PBEsol run on Ge2IrNiPd2 (P-6m2) finished: volume = 13.9 Å³ per atom
r2SCAN run on NRuW (P4/nmm), +1.2% [100] uniaxial strain finished: volume = 11.6 Å³ per atom
PBEsol run on O3W (P4/nmm), +2.25% [001] uniaxial strain finished: volume = 14.1 Å³ per atom; vs lab value: unstrained O3W (P4/nmm): volume = 13.83 Å³/atom (diffraction)
PBEsol run on NbO6RuSr2 (C2/m), -2% [010] uniaxial strain finished: volume = 12.3 Å³ per atom
MACE-MPA-0 (machine-learned potential) run on MgO3Zn2 (R3) finished: volume = 12.3 Å³ per atom
PET-MAD-S 1.6 (machine-learned potential) run on C15 LaMg2 finished: volume = 28.0 Å³ per atom; vs lab value: volume = 28.14 Å³/atom (diffraction)
PBEsol run on BiCl6Rb3 (Fm-3m) finished: volume = 37.4 Å³ per atom
PBEsol+D3 run on ordered Na0.5Li0.5S (P3m1), under biaxial strain of +1% in the (0001) plane finished: volume = 18.8 Å³ per atom
RPBE run on CdPbSeTe (P3m1) finished: volume = 41.1 Å³ per atom
SCAN run on CsCl-type CsBr (Pm-3m), at 2 GPa finished: volume = 36.3 Å³ per atom
SevenNet-0 (machine-learned potential) run on AlGaInP3 (P3m1) finished: volume = 22.6 Å³ per atom
PBE run on B2 MgAu (Pm-3m) finished: volume = 18.3 Å³ per atom; vs lab value: volume = 17.31 Å³/atom (diffraction)
PBE run on ordered W0.5Mo0.5N (P3m1), under biaxial strain of -3% in the (0001) plane finished: volume = 9.8 Å³ per atom
PBE run on 15R-SZn finished: volume = 20.2 Å³ per atom; vs lab value: volume = 19.85 Å³/atom (15-layer polytype, diffraction)
r2SCAN run on B2CoV (I-4m2), at a pressure of 2.5 GPa finished: volume = 8.2 Å³ per atom
r2SCAN run on ordered RuGe0.25Si0.75 (R3), under biaxial strain of -1.5% in the (0001) plane finished: volume = 13.1 Å³ per atom